Simulation summary

As measured, Lu2O3 (I213) has a volume of 13.94 Å³/atom (diffraction).
Task: estimate the SevenNet-0+D3(BJ) (machine-learned potential) result for Lu$_{2}$O$_{3}$ [Pnma].
Answer: V/N 12 Å³/atom

Task: estimate the optB88-vdW result for PH$_{2}$F$_{3}$ [Cmcm] (external pressure of 1 GPa).
Answer: V/N 10 Å³/atom

Measurements on In0.5Ga0.5P (phase not stated) find a band gap of 1.86 eV (lattice-matched to GaAs; varies with ordering).
Task: estimate the HSE06 result for ordered In$_{0.5}$Ga$_{0.5}$P [R3m].
Answer: calculated band-gap energy 1.6 eV

Q: What does r²SCAN+D3(BJ) give for LaInSe$_{2}$ [P2$_{1}$]?
A: The effective mass of electrons is 0.57 mₑ.

Q: What does optB86b-vdW give for ScIr$_{2}$RhB$_{2}$ [Cmmm] (remark: doubtful: it includes the strain energy of another functional's geometry)?
A: The formation energy is -0.6 eV/atom.

Q: What does r2SCAN give for La$_{3}$AlO [Pm$\bar{3}$m] ([110]–[001] shear strain: +3.38%)?
A: The average distance from each atom to its closest neighbor is 2.720 Å, the shortest Al–neighbor distance in the first coordination shell is 3.521 Å and the longest center-to-vertex distance in the Al coordination polyhedron is 3.606 Å.

Task: estimate the PBEsol result for LaLuCu$_{2}$O$_{2}$S$_{2}$ [P4mm] (remark: without LO-TO splitting).
Answer: highest phonon wavenumber at q = 0 (without LO–TO splitting) 513 cm-1

Task: estimate the r2SCAN result for Pb4S2SeTe [P4mm] (+4.5% uniaxial strain along [100]).
Answer: V/N 30 Å³/atom

Experimentally, unstrained Mg2SiO4 (forsterite, Pnma) has a band gap of 8.8 eV (298 K, approximate value).
Task: estimate the DSH result for Mg$_{2}$SiO$_{4}$ [P$\bar{3}$m1] (+1.5% biaxial strain parallel to (0001)).
Answer: calculated lowest direct bandgap 8.658 eV

Task: estimate the WC result for Ta$_{2}$WZn [P4/mmm].
Answer: N(E) within ~0.4 eV of E$_{F}$ 0.496 states/eV per atom

Task: estimate the r2SCAN result for Y$_{3}$Ir$_{2}$CuAl$_{3}$ [P$\bar{6}$2m] (with the lattice vectors of Y$_{3}$Ni$_{2}$CuAl$_{3}$).
Answer: electrical resistivity at 300 K 28 uOhm cm

Q: What does PBEsol give for W$_{3}$Si$_{4}$ [I4/mmm] (remark: without LO-TO splitting)?
A: The highest phonon wavenumber at q = 0 (without LO–TO splitting) is 439 cm-1.